crystal & symmetry & system & theory & remark & result & observed \\
\hline
Ba3Sr2CdO6 & C2 & - & r2SCAN meta-GGA & - & theoretical direct gap Eg,dir 2.903 eV & - \\
Sn2MnSe3S3 & Cm, No. 8 & +1.5% (001) biaxial strain & r2SCAN+rVV10 & - & unit-cell parameter a 13.81 Å; lattice constant b 3.720 Å; c lattice constant 8.692 Å; mass per unit volume 4.842 g/cm^3; average distance from each atom to its closest neighbor 2.523 Å; minimum first-shell coordination distance d_min of Se 2.518 Å & - \\
C9H7P3 & P-1, No. 2 & +2% biaxial strain in (001), no Poisson relaxation & PBEsol+D3 & - & theoretical direct gap Eg,dir 1.382 eV & - \\
ordered KI1.5Br0.5 & C2/m, No. 12 & - & DFT (PBEsol) & - & ΔHf -1.16 eV atom⁻¹ & - \\
Mg3Cd2BeSe6 & P3m1 & - & HSE06 hybrid DFT & - & mass per unit volume 4.208 g/cm^3; average distance from each atom to its closest neighbor 2.509 Å; unit-cell parameter a 4.162 Å; c lattice constant 20.54 Å; avg. NN distance at the Be site (4 neighbors) 2.415 Å & - \\
Ti5Ru3 & P4/mmm, No. 123 & - & HISS & - & C33 367.9 GPa; C44 103.3 GPa; Poisson's ratio (Hill) 0.262; longitudinal sound speed in the polycrystalline material 6.918 km s⁻¹; transverse wave speed cT in a polycrystalline solid 3.928 km s⁻¹; ΘD (elastic) 530.4 K & - \\
C5N4 & R3c, No. 161 & +3% (11-20) biaxial strain & r2SCAN+D3(BJ) & - & mean atomic volume 14.6 A^3/atom & - \\
HfTiMo2O10 & P-1 & +2.4% uniaxial strain along [001], other dimensions held & r2SCAN+rVV10 & doubtful & hole conductivity effective mass (directional harmonic mean) 1.719 m_0 & - \\
LaTaN2O & Fmmm, No. 69 & - & HSE06 hybrid DFT & - & mean atomic volume 13.0 A^3/atom & - \\
In2VF6 & C2/m & spins alternating (110) planes & BLYP & - & net magnetization 0.00 μ_B/atom & - \\
SO3 & Cmcm, No. 63 & - & r2SCAN+D3(BJ) & - & mean atomic volume 17.3 A^3/atom & SO3 (Pna21): volume = 14.49 Å³/atom (diffraction) \\
PbHOBr & P63mc, No. 186 & - & optB88-vdW & - & C33 64.96 GPa; C44 10.64 GPa; Poisson's ratio (Hill) 0.380; longitudinal sound speed in the polycrystalline material 2.962 km s⁻¹; transverse wave speed cT in a polycrystalline solid 1.304 km s⁻¹; ΘD (elastic) 159.7 K & - \\
COTe & R3m, No. 160 & under uniaxial strain of +1% in the [11-20] direction & vdW-DF-cx & doubtful & electron effective mass m* 1.18 m_0 & - \\
C18H12Br4 & P-1, No. 2 & at p = 2 GPa & r2SCAN+D3(BJ) & without LO-TO splitting & maximum zone-center phonon frequency (no LO-TO splitting) 3227 cm⁻¹ & - \\
CrCu5 & C2/m, No. 12 & - & mTASK & - & net magnetization 0.00 μ_B/atom & - \\
Al2PSb & P1 & - & DFT (PBEsol) & - & ΔHf -0.28 eV atom⁻¹ & - \\